Computed values

- Na₂AuPO₄ [No. 121]: AM05 theoretical band-gap energy 0.5 eV
- KLi₂Sb (potassium lithium antimonide) [No. 38]: SevenNet-0 (machine-learned potential) (remark: without LO-TO splitting) highest-frequency Γ mode without LO–TO splitting 469 cm-1
- CsAlTe₂ (cesium aluminum telluride) [No. 5]: SOGGA me* 0.75 mₑ
- La₂In₃Ge (lanthanum indium germanide) [No. 25]: r2SCAN (remark: doubtful) DOS near EF (about ±0.2 eV) 0.422 states/eV per atom
- intermetallic Pd₄Cu [No. 69]: EAM (force field) volume 14 A^3/atom
- CoNiP (cobalt nickel phosphide) [No. 129]: PBEsol+DMFT largest long-lived d-shell local moment in the paramagnetic state 0.043 μ_B, instantaneous d-shell moment (maximum over sites) 1.355 μ_B, quasiparticle mass renormalization 1.327
- intermetallic TiZrCrRu [No. 99]: WC DOS near EF (about ±0.2 eV) 0.927 states/eV per atom, mean Fermi velocity ⟨vF⟩ 3.321 10⁵ m/s, spin polarization near EF -58.06 %, highest spin moment of any atom 1.578 μ_B
- SrNiH₆ (strontium nickel hydride) [No. 166]: PBEsol (remark: without LO-TO splitting) highest-frequency Γ mode without LO–TO splitting 1991 cm-1
- LaRhNiP₂ (lanthanum rhodium nickel phosphide) [No. 119]: HSE06 (remark: without LO-TO splitting) highest-frequency Γ mode without LO–TO splitting 321 cm-1
- Mg3Zn2Se2Te3 [R3m], +3% biaxial strain in the (10-10) plane, other dimensions held: PBEsol+D3(BJ) theoretical band-gap energy 0.7 eV
- Cs2TeCl4I2 [I4/mmm], at 4.5 GPa: TM volume 30 A^3/atom
- strontium oxide (SrO) [No. 194], initialized in the P63/mmc phase: rigid-ion Morse (force field) energy relative to the rock-salt phase 152.3 meV per atom
- 3R-tungsten diselenide [No. 160]: r2SCAN+D3(BJ)-ATM volume 21 A^3/atom [observed: WSe2 (P63/mmc): volume 20.26 Å³/atom (diffraction)]
- Mg₃ZnO₄ (magnesium zinc oxide) [No. 129], (001)-plane biaxial strain: -2.25%, cell clamped out of plane: DD-RSH-CAM theoretical band-gap energy 6.7 eV
- zirconium disulfide (ZrS₂) [No. 166]: HSE06+D3(BJ) theoretical minimum direct band gap 2.177 eV
- InAl₃PAs₃ [No. 25], uniaxial ε_[010] = -3%, ε⊥ = 0: PBEsol strain energy per atom 8.857 meV per atom, uniaxial stress (tension positive) -4.128 GPa